* tetragonal Al2AsBi (No. 122): DFT-LDA mean atomic volume 26 A^3/atom
* half-Heusler HfPtGe, +3.6% uniaxial strain along [001]: DFT-LDA mean atomic volume 19 A^3/atom
* half-Heusler LiCdP (F-43m): DFT-LDA mean atomic volume 18 A^3/atom
* cubic Co4Ti3Fe (No. 229): r2SCAN meta-GGA mean atomic volume 13 A^3/atom
* TiMo (Imma): r2SCAN meta-GGA mean atomic volume 16 A^3/atom
* orthorhombic V3C2N (No. 71), +1.5% biaxial strain in the (001) plane: GGA-PBEsol mean atomic volume 9 A^3/atom
* HfTiCN (R3m), at 7.5 GPa: DFT-LDA mean atomic volume 10 A^3/atom
* ZrPdCu4 (F-43m): AM05 mean atomic volume 13 A^3/atom
* monoclinic Cu2CdSnSeTe3 (No. 8), -3% uniaxial strain along [010]: HISS mean atomic volume 28 A^3/atom
* orthorhombic Ag2HgPbSe2Te2 (No. 42): r2SCAN meta-GGA mean atomic volume 32 A^3/atom
* hexagonal Mg3Sc (No. 194): r2SCAN+SOC mean atomic volume 23 A^3/atom
* orthorhombic Nb2Ru (No. 69): SevenNet-0 (machine-learned potential) mean atomic volume 17 A^3/atom
* cubic YCo4Ga (No. 216), -3% uniaxial strain along [001]: PET-OMat-S (machine-learned potential) mean atomic volume 14 A^3/atom
* tetragonal Ru2CoAl3 (No. 123): MS0 mean atomic volume 13 A^3/atom
* C40 vanadium disilicide (No. 180), +1.2% uniaxial strain along [11-20]: GGA-PBEsol mean atomic volume 13 A^3/atom [measured: unstrained VSi2 (P6422): volume = 12.82 Å³/atom (diffraction)]
* orthorhombic CaMgTi4O8 (No. 38): HISS mean atomic volume 10 A^3/atom